Calculated properties

Task: estimate the HSE06 hybrid DFT result for K3Ta(O2)4 (space group I-42m).
Answer: calculated lowest direct bandgap 5.60 eV

Q: What does HSE06 hybrid DFT give for SrCuSF (space group P4/nmm)?
A: The calculated lowest direct bandgap is 2.81 eV, the theoretical density is 4.94 g/cm3 and the energy above the convex hull of competing phases is -20 meV per atom.
Experimentally, it has a band gap of 3.1 eV.

Q: What does HSE06 hybrid DFT give for Sr2Cu2HfSe5 (space group C2/m)?
A: The calculated lowest direct bandgap is 1.05 eV.

Q: What does HSE06+D3 give for ScGaS3 (space group Cmc21)?
A: The calculated lowest direct bandgap is 2.55 eV, the theoretical density is 3.49 g/cm3 and the energy above the convex hull of competing phases is 112 meV per atom.

Task: estimate the HSE06 hybrid DFT result for Ruddlesden–Popper LiLaTiO4.
Answer: calculated lowest direct bandgap 4.16 eV, theoretical density 5.01 g/cm3 and energy above the convex hull of competing phases 25 meV per atom

Task: estimate the r2SCAN+U result for CrNbO4 (space group C2/m).
Answer: calculated lowest direct bandgap 2.36 eV and calculated band gap with SOC 2.29 eV
When CrNbO4 (alloy, P42/mnm) is measured, the band gap is 2.39 eV (UV-vis diffuse reflectance).

Q: What does HSE06 hybrid DFT give for NaErTe2 (space group R-3m) (remark: 4f levels left out)?
A: The calculated lowest direct bandgap is 3.07 eV.

Task: estimate the HSE06 hybrid DFT result for Hg2Cd2ZnTe5 (space group I-4m2).
Answer: calculated lowest direct bandgap 0.87 eV

Q: What does HSE06 hybrid DFT give for LiNb3O8 (space group P21/c)?
A: The calculated lowest direct bandgap is 4.69 eV.
Experiment gives it a band gap of 3.89 eV (powder, optical absorption edge).

Task: estimate the HSE06 hybrid DFT result for SrPbGeO4 (space group P212121).
Answer: calculated lowest direct bandgap 4.87 eV, calculated band gap with SOC 4.52 eV, theoretical density 6.46 g/cm3 and energy above the convex hull of competing phases -4 meV per atom

Q: What does HSE06 hybrid DFT give for Tb2SnS5 (space group Pbam) (remark: 4f levels left out)?
A: The calculated lowest direct bandgap is 0.98 eV.

Task: estimate the r2SCAN+U result for InV3O8 (space group P1).
Answer: calculated lowest direct bandgap 1.10 eV and calculated band gap with SOC 1.02 eV